Benchmark for GdRh3B (Pm-3m)

Volume
- measured: 14.64 Å³/atom (diffraction)
- calculated, r2SCAN meta-GGA: 14.74 Å³/atom
- calculated, DFT (PBE): 14.99 Å³/atom
- calculated, DFT (PBEsol): 14.43 Å³/atom
- calculated, MACE-MPA-0 (machine-learned potential): 15.04 Å³/atom
- calculated, r2SCAN+rVV10: 14.59 Å³/atom

Lattice constant a
- measured: 4.183 Å (diffraction)
- calculated, DFT (PBEsol): 4.163 Å

Band gap
- measured: 0 eV (metallic, no gap)
- calculated, DFT (PBE): 0.00 eV
- calculated, revPBE: 0.00 eV
- calculated, r2SCAN+rVV10: 0.00 eV
- calculated, r2SCAN meta-GGA: 0.00 eV
- calculated, PBE+U: 0.00 eV
- calculated, DFT (PBEsol): 0.00 eV
- calculated, DFT-LDA: 0.00 eV

Net moment
- measured: 1.384 μB (saturation moment per atom, cubic perovskite, powder, in a saturating field, SQUID magnetometry)
- measured: 1.374 μB (saturation moment per atom, cubic perovskite, ceramic, 2 K, isothermal magnetisation)
- calculated, DFT (PBEsol): 1.401 μB/atom
- calculated, PBE+U: 1.376 μB/atom
- calculated, DFT-LDA: 1.382 μB/atom
- calculated, r2SCAN+rVV10: 1.272 μB/atom
- calculated, DFT (PBE): 0 μB/atom
- calculated, revPBE: 1.362 μB/atom
- calculated, r2SCAN meta-GGA: 1.268 μB/atom